Computed values

When the (131) surface of Fe2Pt3 [Fdd2] is calculated with r²SCAN, the surface energy is 1.79 J/m^2.
When hexagonal Y5Ge3N [P6_3/mcm] is calculated with r2SCAN+rVV10, the density is 5.77 g/cc, the E_compound − E_competing phases is 16 meV/atom, the E_coh is 5.54 eV/atom and the total density of states (TDOS) at EF is 0.10 per eV per atom.
When hexagonal GaOsCr4C2 [P-6m2] is calculated with r²SCAN, the formation energy from the elements is -0.01 eV/atom.
When L12 Cu3Au [Pm-3m] is calculated with r²SCAN, the volume per atom is 13.0 Å^3/atom. Experiment gives it a volume of 13.08 Å³/atom (diffraction).
When triclinic Ca4Zr4Ge7RuO28 [P1] is calculated with HSE06, the computed E_gap is 2.90 eV.
When the tetragonal Ni2PrGeP (103) surface [P4/nmm] (slab: large) is calculated with RPBE, the adsorption energy of CH3 calculated with the RPBE functional is 0.35 eV.
When orthorhombic TaCu2KSe4 [Ama2] is calculated with r²SCAN, the K0 is 23 GPa.
When the monoclinic Ir3Fe9B4 (11-1) surface [Pm] (slab: large) is calculated with learned potential, on a structure that it relaxed and DFT didn't, the H adsorption energy from a machine-learned potential (geometry optimized with that potential, not DFT) is -0.71 eV, the CO adsorption energy from a machine learning potential (structure relaxed with that potential, not DFT) is -1.928 eV and the E_ads(H) − E_ads(CO) (ML potential energies and geometry, not DFT-relaxed) is 1.22 eV.
When K3ScSi2O7 [P63/mmc] is calculated with r2SCAN+rVV10, the density is 2.95 g/cc, the E_compound − E_competing phases is -47 meV/atom and the E_coh is 5.77 eV/atom.
When Sc4Nb4(PO4)8(SO4)3(SeO4) [P1] is calculated with r2SCANh, the volume per atom is 14.5 Å^3/atom.
We ran r²SCAN on monoclinic gallium(III) sulfide [Cc] and found that its volume per atom is 22.0 Å^3/atom. As measured, it has a volume of 21.34 Å³/atom (294 K, diffraction).
When interstitial O in kyanite (Al2SiO5) [P-1] is calculated with r2SCAN, against HSE06's band edges, the donor ionization energy is 6.37 eV, the EA − EV is 3.90 eV and the min(ET − EV, EC − ET) for the deepest defect level is 3.80 eV.
We ran r2SCAN, against HSE06's band edges on the Fe_{In} defect in orthorhombic AlInN2 [Pna2_1] and found that its donor ionization energy is 2.12 eV and its min(ET − EV, EC − ET) for the deepest defect level is 0.66 eV.
When monoclinic Mg2Ge3O8 [C2/m] is calculated with HSEsol, the total magnetic moment per atom is 0.00 μ_B/atom.
When UCoAs2 [P4/nmm] is calculated with r²SCAN, the K0 is 104 GPa.
We ran QSGW on monoclinic Bi2BaO4 [C2/m] and found that its computed E_gap is 5.19 eV.
We ran r²SCAN on hexagonal Pb6GeO8 [P6_3mc] and found that its K0 is 30 GPa.
When orthorhombic CuYCaSe3 [Cmcm] is calculated with r²SCAN, the density is 5.10 g/cc, the E_compound − E_competing phases is -6 meV/atom and the E_coh is 4.68 eV/atom.
When the He_{i} defect in monoclinic Zr4Sr4O11 [Pm] is calculated with r²SCAN, the binding energy of a single interstitial He atom is -1.37 eV, the lattice volume expansion due to a single helium interstitial is 3.8 Å³ and the change in total magnetic moment of the cell on adding one He atom is 0.00 μ_B.
We ran r²SCAN on monoclinic Al3Ag7 [C2/m] and found that its K0 is 110 GPa.
When tetragonal Pd31IrLa16B32C16 [I-42m] is calculated with r²SCAN, the total magnetic moment per atom is 0.00 μ_B/atom.
When orthorhombic Sn4MgCa23O32 [Cmmm] is calculated with r2SCANh, the formation energy from the elements is -2.96 eV/atom.
We ran HSE06 with spin-orbit coupling where it matters, at 300 K on AgCu3Ga4Te8 [P1] and found that its HSE06 density-of-states hole mass mdh is 0.44 m_e.
We ran r²SCAN on triclinic Ba2P2TeO9 [P-1] and found that its elastic shear modulus is 27 GPa and its Young's modulus (Y) is 68 GPa.
We ran r²SCAN on the tetragonal Pt2Mn (112) surface [I4_1/amd] and found that its surface energy is 2.06 J/m^2.
When SrSn3 [R-3m] is calculated with r2SCAN+rVV10, the Wulff shape elongation is 1, the flatness of the equilibrium crystal shape is 1.15, the dominant facet family's share of the equilibrium crystal shape (ECS) area is 18 %, the mean surface energy of the equilibrium morphology is 0.572 J/m^2, the energy of formation for a particle 5 nanometres in size is -0.309 eV/atom and the sphericity of the equilibrium crystal shape is 0.96.
When an isolated Mg impurity in rhombohedral Zr4CN3 [R-3m] is calculated with r²SCAN, the enthalpy of solution of Mg substituting for Zr is -1.00 eV, the enthalpy of solution of Mg substituting for Zr at the solubility limit is 0.12 eV and the volume change per Mg atom substituting for Zr is -2.9 Å³.
We ran r²SCAN on DyMg3 [Fm-3m] and found that its density is 4.04 g/cc, its E_compound − E_competing phases is -19 meV/atom and its total density of states (TDOS) at EF is 0.46 per eV per atom.
We ran r²SCAN on cubic Mn7BiO12 and found that its total magnetic moment per atom is 1.40 μ_B/atom.
When cubic CoMn [Pm-3m] is calculated with r2SCAN+rVV10, the K0 is 214 GPa.
When cubic In16As15P [I-43m] is calculated with HSE06, the computed E_gap is 0.50 eV.
We ran r2SCAN+rVV10 on the tetragonal Tl3NaSe4 (210) surface [P4/mcc] (remark: perhaps lowered by a distortion) and found that its surface energy is 0.40 J/m^2.